| Crystal | Symmetry | System | Method | Remark | Result | lab value |
|---|---|---|---|---|---|---|
| Al2O | P-3m1, #164 | - | r2SCAN+rVV10 | - | E_f -1.70 eV per atom | - |
| Ac6N5F | C2/m, #12 | - | GGA-PBEsol | - | average volume per atom 20.3 Å3/atom | - |
| YCu3Ga2Rh2O12 | Pn-3 | - | r²SCAN | - | average volume per atom 9.9 Å3/atom | - |
| Tl2TiO3 | Pnma, #62 | - | HSE | - | E_f -1.95 eV per atom | - |
| GaSe | C2/c, #15 | - | r2SCAN+rVV10 | - | magnetic moment per atom 0.00 Bohr magnetons per atom | - |
| ordered Mg0.3Zn0.7F2 | Cmmm, #65 | - | HSE | - | calculated Eg^dir 6.62 eV | - |
| PbNiO3 | R3c, #161 | - | HSE | - | calculated band gap Eg 1.20 eV | - |
| W3Mo3Al2 | R32 | (0001) surface | r²SCAN | - | work function Φ 4.33 eV | - |
| Nb4AuC3 | P63/mmc, #194 | - | LDA | - | E_f -0.57 eV per atom | - |
| Pb9TiO11 | P4, #75 | - | r2SCAN+rVV10 | - | magnetic moment per atom 0.00 Bohr magnetons per atom | - |
| Sr2Ca3Cr2O7 | Immm, #71 | - | r²SCAN | - | average volume per atom 13.8 Å3/atom | - |
| Th2GeTe | R-3m | - | r²SCAN | - | theoretical density 9.10 g/cm³; decomposition energy ΔEd (compound minus competing phases) -46 meV atom⁻¹; E_coh 5.69 eV per atom; DOS at EF 0.44 per eV per atom | - |
| Cs2HgSnS4 | C2/c, #15 | - | r2SCAN+rVV10 | - | bulk modulus 26 GPa | - |
| Pt5SiSb | P4/mmm, #123 | - | r²SCAN | - | rigidity modulus 26 GPa; Young's modulus (Y) 75 GPa | - |
| La2C3 | I-43d | (111) surface | r²SCAN | perhaps lowered by a distortion | surface energy σ 1.03 J m⁻² | - |
| Sb | P-3m1, #164 | - | r2SCAN+D4 | - | average volume per atom 34.9 Å3/atom | Sb (R-3m): volume = 30.21 Å³/atom (299 K, diffraction) |
| TiNiPt3Zn3 | Pm, #6 | - | r²SCAN | - | magnetic moment per atom 0.00 Bohr magnetons per atom | - |
| Mg12As3N5 | Ia-3d, #230 | - | HSE | - | calculated band gap Eg 1.02 eV | - |
| CsRb2Cu3V2O8 | R-3m, #166 | - | r²SCAN | - | magnetic moment per atom 0.00 Bohr magnetons per atom | - |
| CuZn2ScO4 | P-3m1, #164 | - | HSE | - | calculated band gap Eg 2.80 eV | - |
| VO | Cmcm, #63 | - | r2SCAN+U | - | average volume per atom 10.0 Å3/atom | VO (Fm-3m): volume = 8.74 Å³/atom (diffraction) |
| EuTl3 (10-10) surface | P63/mmc, #194 | - | RPBE | - | DFT-RPBE adsorption energy Ead of molecularly adsorbed N2 -0.08 eV | - |
| Sr10Sb2Te7 | I-4m2 | - | HSE | - | calculated band gap Eg 1.01 eV | - |
| Pt35SnS36 | Pmm2 | - | r2SCANh | - | magnetic moment per atom 0.00 Bohr magnetons per atom | - |
| NaSiBO4 | Pca21, #29 | - | r²SCAN | - | average volume per atom 10.6 Å3/atom | NaSiBO4 (P63): volume = 10.25 Å³/atom (diffraction) |
| CaGe | Pnma | - | r²SCAN | - | E_f -0.75 eV per atom | - |
| AcNi2Sb2 | P4/nmm, #129 | - | r²SCAN | - | average volume per atom 21.2 Å3/atom | - |
| LaNi2Ir3 (10-11) surface | P6/mmm, #191 | spin-restricted | GGA-PBEsol | - | surface energy σ 2.36 J m⁻² | - |
| Sr2SnS3 | P-3m1, #164 | neutral vacant sulfur site (VS) | HSE06+D3 | - | net magnetic moment of the vacancy supercell relative to the pristine supercell 0.00 μ_B | - |
| Nb3F7 | I4/mmm, #139 | - | HSE | - | calculated Eg^dir 1.78 eV; calculated band gap with SOC 1.71 eV | - |
| NaErGeO4 | Pnma | F on O's site | the study of a defect in HSE06 (on r2SCAN's structures) | 4f levels left out | EA − E_VBM of the defect (HSE06) 3.75 eV; HSE06 depth of the defect's deepest level from the nearer band edge 1.77 eV; dopant donor level below the CBM (HSE06) 1.77 eV | - |
| NbSiAs (001) surface | P4/nmm, #129 | - | GGA-PBEsol | - | work function Φ 4.99 eV | - |